MoLi5O5 in #12 was studied in r2SCAN meta-GGA, where its density equals 3.39 g/cm³, its energy above competing phases equals 23 meV/atom, its cohesive energy equals 4.69 eV/atom and its states at Fermi level equals 0.08 per eV per atom.
TiTe5 in Cmcm was studied in r2SCAN meta-GGA, where its mean ε2 of the transitions between bands from 800 to 2500 nm equals 32.3, its mean absorption of a small sphere in water from 700 to 1350 nm equals 4.4 μm² per μm³ and its mean absorption of a small sphere in water from 400 to 700 nm equals 13.4 μm² per μm³.
ZnLiKS2 in #119 was studied in r2SCAN+rVV10, where its net magnetic moment equals 0.00 μB per atom.
Within r2SCAN meta-GGA, Sn3Pd4Sr2 in #189 is found to have a net magnetic moment of 0.00 μB per atom.
the (101) scheelite-type bismuth arsenate surface was studied in r2SCAN meta-GGA, where its surface energy equals 0.56 J/m².
Within r2SCAN meta-GGA, SrAl2O4 in P21 is found to have a volume of 13.7 Å³ per atom. As measured, it has a volume of 13.71 Å³/atom (diffraction).
Within r2SCAN meta-GGA, Pb3Ca9O2 in #164 is found to have an electron-phonon coupling λ with 0.05 electrons per atom in r2SCAN of 0.17, a logarithmic mean energy of the phonons that couple with 0.05 electrons per atom in r2SCAN of 15.9 meV, a superconducting temperature by anisotropic theory with 0.05 electrons per atom in r2SCAN of 0.0 K and a superconducting temperature with 0.05 electrons per atom in r2SCAN of 0.0 K.
ordered CuGaSe0.5S1.5 in #5 (temperature: 300) was studied in HSE06 hybrid DFT, where its lattice thermal conductivity in its best direction at 300 K by the Boltzmann equation in HSE06 equals 8.59 W/(m K), its mean lattice thermal conductivity with one isotope of each element at 300 K by the Boltzmann equation in HSE06 equals 8.11 W/(m K), its share of the heat-carrying phonons' scattering that is by four-phonon collisions at 300 K by the Boltzmann equation in HSE06 equals 13.0 %, its free path beyond which half of the heat is carried at 300 K by the Boltzmann equation in HSE06 equals 173.1 nm, its lattice thermal conductivity along a at 300 K by the Boltzmann equation in HSE06 equals 8.41 W/(m K) and its lattice thermal conductivity along b at 300 K by the Boltzmann equation in HSE06 equals 7.30 W/(m K).